First-principles data

When PdAu$_{2}$ (I4/mmm, No. 139) is calculated with SevenNet-0 (machine-learned potential), the V/N is 17.2 Å3/atom.
We ran HSE06 on an ultrathin sheet of In$_{8}$Se$_{4}$Te$_{3}$S and found that its calculated E$_{gap}$ is 2.09 eV.
When Rh2CdPb3 (Fmm2) is calculated with GGA-PBE, the density of electronic states g(E) within roughly 0.4 eV on either side of the Fermi level is 0.568 states/eV per atom.
We ran RPBE on Cs$_{2}$SnBr$_{2}$I$_{4}$ (1 1 0) (Imm2, No. 44) (6.9 Å thick film) and found that its calculated E$_{gap}$ is 0.86 eV. In experiments on Cs2SnBr2I4 (alloy, Fm-3m), the band gap is 1.4 eV (film, from diffuse reflectance spectra).
When a sheet of Sb2SSeTe (R3m) (1 layer) is calculated with r²SCAN+rVV10 (remark: doubtful), the E$_{vac}$ − E$_{CBM}$ is 4.46 eV.
When the (010) surface of Cd2ZnSeTe2 (Imm2) (10.9 Å film) is calculated with GGA-PBE, the E$_{vac}$ − E$_{VBM}$ is 5.10 eV.
We ran GGA-PBEsol on a neutral Ru antisite on the Sn site in Ru$_{2}$CoSn (Fm$\bar{3}$m, No. 225) (calculated in a cell of 32 atoms) and found that its density of electronic states g(E) within roughly 0.4 eV on either side of the Fermi level is 1.393 states/eV per atom, its degree of spin polarisation around E$_{F}$ is -21.19 %, its total spin moment per cell is 17.57 μB and its max. atomic spin moment m$_{s}$ is 1.613 μB.
We ran GGA-PBE on Ti$_{4}$Pt$_{12}$Si$_{15}$Ge (Cm, No. 8) and found that its density of electronic states g(E) within roughly 0.4 eV on either side of the Fermi level is 0.505 states/eV per atom.
When La$_{2}$ScInO$_{6}$ (P2$_{1}$/c, No. 14) is calculated with MACE-MPA-0 (machine-learned potential), the V/N is 14.0 Å3/atom.
We ran revPBE on AlInN$_{2}$ (1 1 0) (P4/mmm, No. 123) (8.8 Å thick film) (remark: doubtful: it includes the strain energy of another functional's geometry) and found that its surface energy is 0.30 J m⁻².
We ran HSE06 on I substituting for Se (next to 3 Hf) in HfSnSe4 (P-3m1) (1 in 16) and found that its calculated largest eigenvalue gap in the neighborhood of the Fermi level is 0.932 eV and its calculated HOMO-LUMO gap is 0.000 eV.
When an ultrathin sheet of AlOCl (Pmmn, No. 59) (number of layers: 3) is calculated with r²SCAN+D3(BJ), the energy of cleavage is 0.25 J m⁻².
When a neutral Ta vacancy in Ta$_{2}$NbN$_{3}$ (R32, No. 155) (supercell size: 24 atoms, reference: pure elements) is calculated with r²SCAN, the formation energy is 3.73 eV.
When Si$_{4}$GeC$_{3}$ (P3m1, No. 156) is calculated with LDA, the V/N is 12.7 Å3/atom.
When BaPtP (P2$_{1}$3, No. 198) is calculated with RPBE, the density of electronic states g(E) within roughly 0.4 eV on either side of the Fermi level is 0.409 states/eV per atom.
When GaAl$_{2}$ (I4/mmm, No. 139) is calculated with SCAN, the calculated E$_{gap}$ is 0.00 eV.
When the (100) surface of AlGaN2 (P-4m2) (4.7 Å film) is calculated with PBE0, the calculated E$_{gap}$ is 3.27 eV.
We ran HSE06 on Mg$_{4}$SiGe (R$\bar{3}$m, No. 166) ((0001) biaxial strain ε = +1.6% (a {111} plane of the underlying cubic structure)) and found that its calculated largest eigenvalue gap in the neighborhood of the Fermi level is 0.474 eV and its calculated HOMO-LUMO gap is 0.474 eV.
We ran GGA-PBE on the (110) surface of LaSO (Cmce) (5.4 Å film) and found that its E$_{vac}$ − E$_{VBM}$ is 4.09 eV.
We ran GGA-PBEsol on a (100)-oriented film of Fe$_{2}$Ni$_{3}$ (~7 Å thick ({211} of the parent cubic lattice), outermost Fe replaced by Pt) and found that its magnetic moment is 0.99 Bohr magnetons per atom.
When a Zr-on-Ta substitution in θ-TaN (P$\bar{6}$m2, No. 187) (1-in-18 replacement) is calculated with GGA-PBEsol, the cell parameter a is 2.935 angstrom, the lattice constant c is 2.875 angstrom, the doped-site bond distance d$_{avg}$, averaged over the 6 nearest neighbours is 2.265 angstrom and the volume change per atom is 0.675 %.
When the (010) surface of monoclinic HfO2 (P21/c) (7.8 Å film) is calculated with HSE06@PBE, the E$_{vac}$ − E$_{CBM}$ is 1.60 eV. Experiment gives HfO2 (phase not stated) an electron affinity of 2.5 eV.
We ran GGA-PBEsol on a N-on-O substitution (next to 3 Cd and 3 Zn) in MgCdZnO$_{3}$ (P3m1, No. 156) (1-in-12 replacement) and found that its energy of substitution is 4.36 eV.
We ran GGA-PBEsol on an ultrathin sheet of Ta$_{3}$Te$_{5}$S (remark: doubtful) and found that its electron work function is 4.56 eV.
We ran GGA-PBEsol on W$_{2}$Mo (0 1 0) (Fmmm, No. 69) (11.1 Å thick film) and found that its mean NN distance is 2.667 angstrom, its vertical distance between the film's topmost and bottommost nuclei is 8.746 angstrom and its minimum interatomic distance is 2.645 angstrom.
When VHf2NbC4 (Pmmm) is calculated with GGA-PBEsol, the density of electronic states g(E) within roughly 0.4 eV on either side of the Fermi level is 0.377 states/eV per atom.
We ran PBE+D3(BJ) on a neutral Te vacancy (site 2 of 6) in BiSb$_{3}$Te$_{6}$ (Cm, No. 8) (supercell size: 30 atoms, reference: pure elements) and found that its formation energy is 1.64 eV.
We ran GGA-PBE on Ga5Al2PAs6 (R3m) and found that its cell parameter a is 4.035 angstrom and its lattice constant c is 69.18 angstrom.
When In$_{2}$GaAlN$_{4}$ (11$\bar{2}$0) (P3m1, No. 156) (8.4 Å thick film) is calculated with HSE06@PBE, the E$_{vac}$ − E$_{CBM}$ is 4.36 eV.
When Mn$_{2}$Fe$_{3}$ (0 1 0) (Fmmm, No. 69) (7.8 Å thick film) is calculated with GGA-PBEsol, the mean NN distance is 2.350 angstrom, the vertical distance between the film's topmost and bottommost nuclei is 5.899 angstrom and the minimum interatomic distance is 2.296 angstrom.
We ran SevenNet-0 (machine-learned potential) on an In-on-Zn substitution in Be$_{4}$PdZn (F$\bar{4}$3m, No. 216) (1-in-4 replacement) and found that its energy of substitution is 1.04 eV.
When a Br-on-Cl substitution in a sheet of CdCl$_{2}$ (1-in-24 replacement) is calculated with r²SCAN, the E$_{vac}$ − E$_{VBM}$ is 8.28 eV.